Calculated properties

crystal; symmetry; system; observed; theory; remark; result
Al3AsGaN3; P3m1, trigonal; -2.4% biaxial strain in the (0001) plane; -; r²SCAN; doubtful: the k-mesh, or the interpolation on it, may be too coarse; "c-axis lattice parameter 11.35 Å; relative change in the (0001) interplanar spacing 2.379 %"
Cl6HfHg; R-3, rhombohedral; +1.5% uniaxial strain along [0001]; -; r²SCAN+D3(BJ)-ATM; -; cell volume per atom 25 Å^3/atom
CdPbSSe; P3m1; -; -; HISS; -; theoretical band gap Eg 1.5 eV
BiI6In2Li; R3, rhombohedral; -; -; r²SCAN; -; mh* (harmonic average over directions) 0.756 mₑ
hcp indium; P63/mmc, hexagonal; -; -; GGA-PBEsol; -; "ρ0λ along c 6.244 10⁻¹⁶ Ω m²; E − E(I4/mmm) 12.62 meV atom⁻¹"
BrCs2INa2O; I4mm, tetragonal; -; -; r²SCAN+D3(BJ)-ATM; -; cell volume per atom 32 Å^3/atom
Sc2AgIn; Fm-3m; -; -; HISS; without LO-TO splitting; highest phonon wavenumber at q = 0 (without LO–TO splitting) 205 1/cm
GaSSb3Te5; R3m, rhombohedral; -; -; optB88-vdW; -; cell volume per atom 31 Å^3/atom
AgBa2O4Sc; P4/mmm, tetragonal; -; -; vdW-DF3-opt1; -; "elastic stiffness constant C13 45.79 GPa; elastic stiffness constant C33 199.3 GPa; elastic stiffness constant C44 13.78 GPa; Hill-averaged Poisson ratio 0.333"
Ta2Nb3Ge; R-3m; -; -; HSE; -; heat of formation -0.1 eV per atom
MgCaTe2; P4/mmm; -; -; GGA-PBEsol; -; "elastic stiffness constant C33 94.26 GPa; elastic stiffness constant C44 20.54 GPa; Hill-averaged Poisson ratio 0.247; longitudinal sound velocity vl (polycrystalline) 4.158 km/s; S-wave velocity of the polycrystalline material 2.411 km/s; Debye temperature derived from elastic moduli 260.2 K"
CN4Si2; Aea2, orthorhombic; -; -; r²SCAN; -; static εr 6
ordered Zr3Ga0.5Al0.5; P-6m2, hexagonal; -; -; PET-OMat-S (machine-learned potential); -; bulk modulus B0 97 GPa
NiTi3; Pm-3n, cubic; -; -; r²SCAN; -; theoretical band gap Eg 0.0 eV
As3Ga4In2Sb3; P3m1, trigonal; -; -; PET-OMat-S+D3(BJ) (machine-learned potential); -; "shear modulus (VRH average) 28.03 GPa; polycrystalline Young's modulus (Hill) 71.59 GPa; elastic stiffness constant C11 96.80 GPa; elastic stiffness constant C12 35.32 GPa; elastic stiffness constant C13 28.12 GPa; elastic stiffness constant C33 105.4 GPa"
ordered In0.5Al0.5P0.75As0.25; R3m, rhombohedral; -; -; r²SCAN; -; heat of formation -0.5 eV per atom
Al3Ga3InP4Sb3; Cm, monoclinic; -; -; vdW-DF-C09; doubtful: it includes the strain energy of another functional's geometry; heat of formation -0.2 eV per atom
tetragonal yttrium niobate; I41/a, tetragonal; -; YNbO4 (C2/c): volume = 12.22 Å³/atom (diffraction); PET-OMat-S (machine-learned potential); -; cell volume per atom 13 Å^3/atom
Ba5Sb4; Cmce; -; "a = 17.749, b = 9.021, c = 9.059 Å (database entry's cell, on the paper's own axes); Ba5Sb4 (Gd5Si4 type, Pnma): density = 5.37 g/cm³ (X-ray density, X-ray diffraction)"; r²SCAN; -; "density 5.205 g/cc; average nearest-neighbor distance 3.373 Å; lattice parameter a 17.93 Å; lattice constant b 9.115 Å; c-axis lattice parameter 9.162 Å; average distance between each Sb atom and its closest neighbour 3.201 Å"
MoPt5; Cmmm; -; -; SOGGA11; -; D(E) averaged from about 0.2 eV below to about 0.2 eV above EF 1.087 states/eV per atom
AuInNi; F-43m, cubic; -; -; GGA-PBEsol; -; bulk resistivity at room temperature 6 μΩ·cm
Al6RuTi; P4/mmm, tetragonal; -; -; HSE; -; theoretical band gap Eg 0.0 eV
Cd2Cu5O7; R3m, rhombohedral; -; -; MACE-MPA-0 (machine-learned potential); -; cell volume per atom 13 Å^3/atom
LaYPt2; Amm2; -; -; GGA-PBEsol; -; "lowest ω_opt(Γ) (< 0 if imaginary) 66.95 1/cm; λep 0.324; conduction-electron mean free path at 300 K 7.623 nm"
monoclinic silver carbonate; -; -0.75% biaxial strain in the (010) plane; unstrained Ag2CO3 (P21/m): volume = 12.57 Å³/atom (diffraction); HSE; -; cell volume per atom 14 Å^3/atom
As2In3Sb; Pmn21, orthorhombic; -; -; PET-MAD-S 1.6 (machine-learned potential); -; cell volume per atom 30 Å^3/atom
Al8N5P3; P3m1, trigonal; -; -; GGA-PBEsol; -; "elastic stiffness constant C33 232.1 GPa; elastic stiffness constant C44 40.83 GPa; Hill-averaged Poisson ratio 0.310; estimated Vickers hardness (empirical correlation) 8.374 GPa; longitudinal sound velocity vl (polycrystalline) 8.352 km/s; S-wave velocity of the polycrystalline material 4.383 km/s"
Al6BGaN8; P-4m2, tetragonal; +2% biaxial strain in the (001) plane; -; PET-OMat-S (machine-learned potential); -; cell volume per atom 10 Å^3/atom
ordered CdS0.6Se0.2Te0.2; R3m, rhombohedral; -; -; MACE-MPA-0 (machine-learned potential); -; "shear modulus (VRH average) 13.62 GPa; polycrystalline Young's modulus (Hill) 37.00 GPa; elastic stiffness constant C11 65.65 GPa; elastic stiffness constant C12 33.19 GPa; elastic stiffness constant C13 29.66 GPa; elastic stiffness constant C33 74.50 GPa"
AlCoCuTa; Pmm2, orthorhombic; -; -; r²SCAN; -; cell volume per atom 14 Å^3/atom
IrN2 (iridium pernitride); P21/c, monoclinic; +0.75% uniaxial strain along [100]; -; B3LYP+SOC; -; lowest ω_opt(Γ) (< 0 if imaginary) 173.5 1/cm
NaBiTi2O6 (sodium bismuth titanate); P4mm, tetragonal; -; Na0.5Bi0.5TiO3 (alloy, R3c): optical gap = 3.03 eV (ceramic, direct-gap Tauc plot, UV-visible Tauc plot); HSE; -; theoretical band gap Eg 3.8 eV